Computed values

PBE run on MgZn3O4 (space group Pm), N substituting for O (site 4 of 8), 12.5% N finished: lattice parameter a = 5.701 Å, unit-cell edge length b = 3.251 Å, unit-cell parameter c = 10.62 Å, average nearest-neighbor distance at the 4-coordinate dopant site = 1.981 Å, relative change in mean atomic volume = -0.301 %
PBE run on AuIn2Sn2 (space group C2/m) finished: lattice parameter a = 11.97 Å, unit-cell edge length b = 3.367 Å, unit-cell parameter c = 8.611 Å, mass per unit volume = 8.584 g/cm^3, mean NN distance = 3.005 Å, angle between the a and c axes of the conventional cell = 132.2 °
r²SCAN run on TiCrC2 (space group R-3m), Ta substituting for Ti, 1 in 7 finished: lattice parameter a = 2.973 Å, unit-cell parameter c = 14.49 Å, average nearest-neighbor distance at the 6-coordinate dopant site = 2.162 Å, relative change in mean atomic volume = 1.353 %
PBEsol run on O6Pb2ScTa (space group Amm2) finished: lattice parameter a = 8.086 Å, unit-cell edge length b = 5.762 Å, unit-cell parameter c = 5.839 Å
PBEsol run on BiSb3Se2Te4, 2D sheet finished: lattice parameter a = 4.184 Å, unit-cell edge length b = 7.257 Å, mean NN distance = 2.969 Å, vertical distance between the top and bottom atoms = 7.091 Å, avg. distance from Se to its 6 NNs = 3.007 Å
r²SCAN run on Ga2Te5 (space group I4/m) finished: lattice parameter a = 8.152 Å, unit-cell parameter c = 6.917 Å; vs experiment: a = 7.913, c = 6.848 Å (X-ray diffraction)
PBEsol run on Co2Pd (space group P-3m1), Ga(Co) defect, biaxially strained by -1% in the (0001) plane ({111} in cubic notation), 12.5% replaced by gallium finished: lattice parameter a = 2.562 Å, unit-cell parameter c = 6.297 Å, average nearest-neighbor distance at the 12-coordinate dopant site = 2.558 Å, relative change in mean atomic volume = 0.824 %
PBEsol run on CoCuSi2 (space group Pmc21), Pd(Co) defect, sublattice concentration 1/8 finished: lattice parameter a = 3.389 Å, unit-cell edge length b = 5.640 Å, unit-cell parameter c = 5.179 Å, average nearest-neighbor distance at the 6-coordinate dopant site = 2.431 Å, relative change in mean atomic volume = 1.831 %
PBE run on O4TiV (space group Cmmm) finished: lattice parameter a = 6.513 Å, unit-cell edge length b = 6.573 Å, unit-cell parameter c = 2.901 Å, mass per unit volume = 4.353 g/cm^3, mean NN distance = 1.934 Å, shortest nearest-neighbor distance = 1.925 Å
PBEsol run on Ge4MoNb (space group Pmc21) finished: lattice parameter a = 3.437 Å, unit-cell edge length b = 8.762 Å, unit-cell parameter c = 6.393 Å
PBE run on zinc blende GeSi finished: lattice parameter a = 5.612 Å, mass per unit volume = 3.785 g/cm^3, mean NN distance = 2.430 Å, d_min (non-H atoms only) = 2.430 Å
PBE run on HfSeTe, 2D sheet finished: lattice parameter a = 3.869 Å, vertical distance between the top and bottom atoms = 3.334 Å
PBE run on As2In7P5 (space group R3m) finished: lattice parameter a = 4.261 Å, unit-cell parameter c = 73.03 Å
r²SCAN run on chalcopyrite As2MgSi (space group I-42d), Te(As) defect, sublattice concentration 1/16 finished: lattice parameter a = 5.920 Å, unit-cell parameter c = 10.87 Å, average nearest-neighbor distance at the 4-coordinate dopant site = 2.732 Å, relative change in mean atomic volume = 1.880 %
PBE run on CdHg2S3 (space group P3m1) finished: lattice parameter a = 4.231 Å, unit-cell parameter c = 10.35 Å
r²SCAN run on Ge2HfSi2Ti (space group F222) finished: lattice parameter a = 5.024 Å, unit-cell edge length b = 8.621 Å, unit-cell parameter c = 8.813 Å
PBEsol run on LiMg7 (space group P-6m2), Ag(Mg) defect (site 1 of 4), sublattice concentration 1/28 finished: lattice parameter a = 3.163 Å, unit-cell parameter c = 19.99 Å, average nearest-neighbor distance at the 12-coordinate dopant site = 3.093 Å, relative change in mean atomic volume = -1.879 %
PBE+D3(BJ) run on O2PbSn (space group P4/nmm), N(O) defect (next to 4 Pb), +1.6% equibiaxial strain parallel to (001), N doping level 12.5% finished: lattice parameter a = 3.994 Å, unit-cell parameter c = 9.574 Å, average nearest-neighbor distance at the 4-coordinate dopant site = 2.290 Å, relative change in mean atomic volume = -0.898 %
PBE run on HgSO4, Ga substituting for Hg in a sheet, 1 in 4 finished: lattice parameter a = 5.273 Å, unit-cell edge length b = 6.400 Å, vertical distance between the top and bottom atoms = 3.917 Å, average nearest-neighbor distance at the 4-coordinate dopant site = 1.869 Å, per-atom area change ΔA/A0 = 0.146 %
PBE run on As2Ga5N2P (space group Cm) finished: lattice parameter a = 19.14 Å, unit-cell edge length b = 3.691 Å, unit-cell parameter c = 5.198 Å, angle between the a and c axes of the conventional cell = 105.7 °
r²SCAN run on Al3Cu (space group P4/mmm) finished: lattice parameter a = 2.773 Å, unit-cell parameter c = 7.585 Å
PBE run on FeNi6Os (space group C2/m) finished: lattice parameter a = 8.049 Å, unit-cell edge length b = 3.554 Å, unit-cell parameter c = 7.118 Å
PBE run on MgMnTe2 (space group P-4m2) finished: lattice parameter a = 4.528 Å, unit-cell parameter c = 6.371 Å
PBE+D3(BJ) run on S3SeSnW (space group P3m1), Bi(Se) defect, -1% biaxial strain in the (0001) plane, 1/4 doping finished: lattice parameter a = 3.362 Å, unit-cell parameter c = 12.04 Å, average nearest-neighbor distance at the 3-coordinate dopant site = 2.882 Å, relative change in mean atomic volume = -0.607 %
PBE run on B4MoW (space group P-6m2) finished: lattice parameter a = 3.018 Å, unit-cell parameter c = 14.00 Å
PBEsol run on PdPtZn2 (space group Pmmm) finished: lattice parameter a = 2.844 Å, unit-cell edge length b = 3.404 Å, unit-cell parameter c = 5.697 Å, mass per unit volume = 13.02 g/cm^3, mean NN distance = 2.635 Å, shortest nearest-neighbor distance = 2.635 Å
PBEsol run on AuScO2 (space group P63/mmc) finished: lattice parameter a = 3.213 Å, unit-cell parameter c = 12.13 Å, mass per unit volume = 8.391 g/cm^3, mean NN distance = 2.053 Å, shortest nearest-neighbor distance = 2.036 Å
r²SCAN run on Ge2SiSn (space group P-4m2), B(Si) defect, 25% B-doped finished: lattice parameter a = 4.009 Å, unit-cell parameter c = 5.867 Å, average nearest-neighbor distance at the 4-coordinate dopant site = 2.188 Å, relative change in mean atomic volume = -4.814 %
PBE run on CMoTi (space group I-4m2) finished: lattice parameter a = 4.267 Å, unit-cell parameter c = 8.578 Å, mass per unit volume = 6.628 g/cm^3, mean NN distance = 2.047 Å, shortest nearest-neighbor distance = 2.002 Å
PBEsol run on Ni2Si (space group Pnma) finished: lattice parameter a = 4.905 Å, unit-cell edge length b = 3.708 Å, unit-cell parameter c = 7.005 Å, mass per unit volume = 7.585 g/cm^3, mean NN distance = 2.302 Å, shortest nearest-neighbor distance = 2.293 Å; vs experiment: a = 5.009 Å (powder, X-ray diffraction, on the paper's own axes), density = 7.4 g/cm³ (orthorhombic, 298 K)
PBE run on MoP (space group P3m1) finished: lattice parameter a = 3.241 Å, unit-cell parameter c = 3.194 Å
PBEsol run on CdMgTe2 (space group P3m1) finished: lattice parameter a = 4.575 Å, unit-cell parameter c = 7.463 Å, mass per unit volume = 4.810 g/cm^3, mean NN distance = 2.796 Å, avg. distance from Cd to its 4 NNs = 2.813 Å